Computed values

AsOF [P-1], at 8 GPa
functional: rVV10
average volume per atom: 13 A^3/atom

SSe2Zn3 [No. 9]
functional: optB86b-vdW
theoretical band gap: 1.5 eV

AsLuO8VY [No. 119]
functional: r2SCAN+D3(BJ)-ATM
mean high-frequency relative permittivity: 3.711
static refractive index n(0) averaged over directions: 1.926
optical birefringence (extraordinary minus ordinary): 0.164

BeGa2SiN4 [I-42m]
functional: SevenNet-0 (machine-learned potential)
K0: 199 GPa

In3BP4 [P-4m2]
functional: GFN1-xTB (tight binding)
softest optical mode frequency at q = 0 (negative if unstable): 34.46 cm-1

AlC2Nb4Ru [No. 187]
functional: PET-OMat-S (machine-learned potential)
ΔEf: -0.4 eV/atom

rock-salt NY [No. 225]
functional: HISS
theoretical Eg^dir: 2.100 eV
measured: smallest direct gap 1.45 eV (powder, optical absorption edge)

LiNa3O6Sn2 [No. 1]
functional: r2SCAN meta-GGA
ρ: 4.064 g/cm3
average distance from each atom to its closest neighbor: 2.050 Å
a-axis length: 5.725 Å
unit-cell parameter b: 5.979 Å
c: 6.012 Å
average distance between Na and its 5 nearest neighbours: 2.345 Å

AlNaTe2 [No. 5]
functional: r2SCANh
theoretical Eg^dir: 3.389 eV

Cd3SSeTe3Zn2 [No. 8]
functional: r2SCAN meta-GGA
theoretical band gap: 1.0 eV

In2Te5 [No. 12], +2.25% uniaxial strain along [010], other dimensions held
functional: rVV10
theoretical Eg^dir: 0.725 eV

HfMoS8Sn2 [No. 12], at 2 GPa
functional: r2SCAN meta-GGA
a-axis length: 12.46 Å
unit-cell parameter b: 7.290 Å
c: 6.993 Å
ρ: 4.816 g/cm3
average distance from each atom to its closest neighbor: 2.475 Å
minimum first-shell distance around Hf: 2.534 Å

zinc-blende HgSe [F-43m], -3% biaxial strain in the (111) plane, other dimensions held
functional: PET-OMat-S (machine-learned potential)
strain energy per atom: 18.10 meV/atom
average in-plane normal stress (+ tensile, − compressive): -3.321 GPa

Mo2V3 [No. 166]
functional: PET-OMat-S (machine-learned potential)
K0: 206 GPa

H4Hf2SSe3 [No. 8]
functional: rVV10
remark: doubtful
mh* (harmonic average over directions): 0.293 mₑ

CuRhRuTa [No. 47]
functional: r2SCAN meta-GGA
ΔEf: -0.3 eV/atom

Cd2Rb2S4Sr [No. 12], -1% biaxial strain in the (001) plane
functional: DD-RSH-CAM
theoretical Eg^dir: 3.676 eV

GaSe2Y3 [No. 71], +2% biaxial strain in the (001) plane, other dimensions held
functional: r2SCAN meta-GGA
average distance from each atom to its closest neighbor: 2.930 Å
minimum first-shell distance around Se: 2.953 Å
distance from selenium to the furthest atom in its first coordination sphere: 2.969 Å

Nb2Ge [P-62m]
functional: DFT (PBEsol)
density of states N(E) averaged over approximately EF ± 0.2 eV: 0.942 states/eV per atom

As2F2O6Ti [No. 164], on the lattice of HfAs2O6F2
functional: rVV10
remark: without LO-TO splitting
highest optical phonon frequency at Γ: 888 cm-1

Ca3Ni2O5 [No. 71]
functional: r2SCAN meta-GGA
softest optical mode frequency at q = 0 (negative if unstable): -64.22 cm-1

Li2Nb2Se3Te [P3m1]
functional: MACE-MPA-0 (machine-learned potential)
K0: 71 GPa

Au4BrClK2Rb4 [No. 44]
functional: PBEsol+D3
remark: doubtful: the gap is so narrow that the bands may be inverted
CBM effective mass: 0.27 mₑ

GeH3K [No. 11]
functional: DFT (PBEsol)
static dielectric constant ε0: 8